Simulation summary

| Crystal | Symmetry | measured | Theory | Remark | Result |
|---|---|---|---|---|---|
| gallium(II) sulfide | Pnnm, orthorhombic | GaS (hexagonal, P63/mmc): density = 3.75 g/cm³ | DFT-PBEsol | - | mass per unit volume 4.244 g/cm³; nearest-neighbor distance averaged over all atoms 2.327 angstrom; b 9.599 angstrom; lattice constant c 3.641 angstrom; mean distance d<sub>avg</sub> of the 4 nearest atoms from the Ga site 2.374 angstrom |
| FeC2N2Se2 | C2/m | - | r²SCAN+rVV10 | not the ground state | mass per unit volume 3.488 g/cm³; nearest-neighbor distance averaged over all atoms 1.464 angstrom; lattice parameter a 10.79 angstrom; b 3.837 angstrom; lattice constant c 6.216 angstrom; β angle of the conventional unit cell 100.5 degrees |
| YMg<sub>2</sub>As<sub>2</sub> | P-3m1, trigonal | - | DFT-PBEsol | - | mass per unit volume 4.374 g/cm³; nearest-neighbor distance averaged over all atoms 2.680 angstrom; lattice parameter a 4.294 angstrom; lattice constant c 6.833 angstrom; mean distance d<sub>avg</sub> of the 6 nearest atoms from the Y site 2.982 angstrom |
| TlCaCsF<sub>4</sub> | I4mm, tetragonal | - | DFT-r2SCAN | - | mass per unit volume 5.282 g/cm³; nearest-neighbor distance averaged over all atoms 2.397 angstrom; lattice parameter a 4.447 angstrom; lattice constant c 14.42 angstrom; mean distance d<sub>avg</sub> of the 6 nearest atoms from the Ca site 2.232 angstrom |
| Sn<sub>4</sub>CdS<sub>2</sub>Se<sub>3</sub> | R3m, rhombohedral | - | DFT-r2SCAN | - | mass per unit volume 4.214 g/cm³; nearest-neighbor distance averaged over all atoms 2.667 angstrom; lattice parameter a 3.980 angstrom; lattice constant c 76.53 angstrom; mean distance d<sub>avg</sub> of the 4 nearest atoms from the Sn site 3.039 angstrom |
| BiSb3SeTe5 | Cm | - | r²SCAN+D3(BJ) | - | mass per unit volume 6.603 g/cm³; nearest-neighbor distance averaged over all atoms 2.996 angstrom; lattice parameter a 20.77 angstrom; b 4.265 angstrom; lattice constant c 7.384 angstrom; β angle of the conventional unit cell 96.73 degrees |
| Cd<sub>3</sub>ZnAu<sub>4</sub>La<sub>2</sub> | C222, orthorhombic | - | DFT-r2SCAN | - | mass per unit volume 10.69 g/cm³; nearest-neighbor distance averaged over all atoms 2.848 angstrom; lattice parameter a 5.934 angstrom; b 12.95 angstrom; lattice constant c 5.934 angstrom; mean bond length at the Zn site for 8-fold coordination 2.841 angstrom |
| SnMo<sub>3</sub>W<sub>3</sub>Ge | R3, rhombohedral | - | DFT-r2SCAN | - | mass per unit volume 13.46 g/cm³; nearest-neighbor distance averaged over all atoms 2.549 angstrom; lattice parameter a 7.110 angstrom; lattice constant c 8.713 angstrom; mean distance d<sub>avg</sub> of the 14 nearest atoms from the W site 2.921 angstrom |
| MgKSb | P4/nmm, tetragonal | a = 4.812, c = 8.202 Å (diffraction) | DFT-r2SCAN | - | mass per unit volume 3.206 g/cm³; nearest-neighbor distance averaged over all atoms 3.157 angstrom; lattice parameter a 4.821 angstrom; lattice constant c 8.252 angstrom; mean distance d<sub>avg</sub> of the 13 nearest atoms from the K site 3.855 angstrom |
| TiRhAl2 | P4mm | - | DFT-r2SCAN | - | mass per unit volume 5.761 g/cm³; nearest-neighbor distance averaged over all atoms 2.643 angstrom; lattice parameter a 3.123 angstrom; lattice constant c 6.051 angstrom; mean distance d<sub>avg</sub> of the 12 nearest atoms from the Rh site 2.785 angstrom |
| GaMg<sub>2</sub>AuO<sub>4</sub> | I-42m, tetragonal | - | DFT-HSE06 | - | mass per unit volume 6.176 g/cm³; nearest-neighbor distance averaged over all atoms 1.946 angstrom; lattice parameter a 4.815 angstrom; lattice constant c 8.796 angstrom; mean distance d<sub>avg</sub> of the 4 nearest atoms from the Au site 2.326 angstrom |
| Ga2BP3 | Cmc21 | - | DFT-r2SCAN | - | mass per unit volume 3.971 g/cm³; nearest-neighbor distance averaged over all atoms 2.107 angstrom; lattice parameter a 10.89 angstrom; b 6.279 angstrom; lattice constant c 5.951 angstrom; mean bond length at the Ga site for 4-fold coordination 2.352 angstrom |
| Ba<sub>2</sub>SeH<sub>2</sub> | I4/mmm, tetragonal | - | DFT-HSE06 | - | mass per unit volume 4.884 g/cm³; nearest-neighbor distance averaged over all atoms 2.804 angstrom; lattice parameter a 4.182 angstrom; lattice constant c 13.82 angstrom; mean distance d<sub>avg</sub> of the 4 nearest atoms from the Ba site 2.633 angstrom |
| RhRu | P4/nmm, tetragonal | - | DFT-r2SCAN | - | mass per unit volume 12.44 g/cm³; nearest-neighbor distance averaged over all atoms 2.665 angstrom; lattice parameter a 2.678 angstrom; lattice constant c 7.596 angstrom; mean distance d<sub>avg</sub> of the 12 nearest atoms from the Rh site 2.692 angstrom |
| Pb2Zn2Se3Te | Pm | - | DFT-r2SCAN | - | mass per unit volume 6.540 g/cm³; nearest-neighbor distance averaged over all atoms 2.590 angstrom; lattice parameter a 7.274 angstrom; b 4.204 angstrom; lattice constant c 7.929 angstrom; β angle of the conventional unit cell 107.7 degrees |
| SnInCu<sub>2</sub>Au<sub>2</sub> | I4mm, tetragonal | - | DFT-r2SCAN | - | mass per unit volume 11.69 g/cm³; nearest-neighbor distance averaged over all atoms 2.691 angstrom; lattice parameter a 4.036 angstrom; lattice constant c 13.16 angstrom; mean distance d<sub>avg</sub> of the 9 nearest atoms from the Au site 2.766 angstrom |